Calculated properties

crystal	symmetry	observed	functional	calculated E$_{g}$ (direct) [eV]
Bi2Se2Te	Immm	Bi2Se2Te (alloy, R-3m): band gap 0.25 eV (ARPES at 10-80 K)	HISS+SOC	0.570